First-principles data

- SnCuO₂ in No. 99, atomically thin sheet, 1 layer thick: r²SCAN (remark: doubtful) density of states at the Fermi level 0.233 states/eV per atom
- FePd(11-20) surface in No. 166, 5.3 Å slab: DFT-LDA work function 4.56 eV
- In₃GaTe₂Se₂(100) surface in No. 5, 4.1 Å slab: r²SCAN electron affinity 3.84 eV
- WCrN₂ in No. 107: GGA-PBE lattice constant a 2.772 Å, lattice constant c 11.42 Å, density 9.985 g/cm³, mean distance to the nearest neighbour 2.024 Å, shortest distance between two atoms 2.015 Å
- Cs₃V₂CrF₁₂ in No. 38: r²SCAN largest spin moment on one atom 2.349 μB
- zinc-blende GaP(110) surface in No. 216, 7.7 Å slab: RPBE ionization energy 5.37 eV; vs observed: ionisation energy = 5.95 eV ((110) face)
- Ta₂NbN₃ in No. 143, neutral point defect Va_Nb (3-fold site), 36-atom supercell, elemental reference states: GGA-PBEsol defect formation energy 4.79 eV
- WC-type NbN in P-6m2, (11-20) surface, 5.9 Å film: GGA-PBE (remark: doubtful: it includes the strain energy of another functional's geometry) surface energy 2.99 J/m2
- ScGaAlInO₆ in No. 146: GGA-PBE (remark: doubtful) hole mass (harmonic mean over directions) 2.598 m_e
- WMoO₆ in No. 26, atomically thin sheet, 2-layer-thick film: GGA-PBE (remark: doubtful) electron affinity 6.88 eV
- La2O2Se in P-3m1, (11-20) surface, 6.1 Å film: GGA-PBE electron affinity 1.89 eV
- Al₆PAs₃Sb₂ in No. 25, neutral point defect Va_Al (site 1 of 6), 24 atoms per supercell: DFT-LDA (remark: doubtful) net spin moment of the cell 0.213 μB, largest spin moment on one atom 0.022 μB